Simulation summary

- zinc indium selenide (ZnIn2Se4) in Aem2: DFT (PBEsol) volume 26.5 Å³/atom; vs observed: ZnIn2Se4 (I-4): volume = 26.60 Å³/atom (diffraction)
- scandium aluminum indium oxide (ScAlIn2O6) in R3: DFT (PBEsol) density 5.825 g/cm³, mean distance to the nearest neighbour 1.989 Å, lattice constant a 5.295 Å, lattice constant c 14.00 Å, mean distance from In to its 6 nearest neighbours 2.189 Å, mean distance from Al to its 6 nearest neighbours 1.949 Å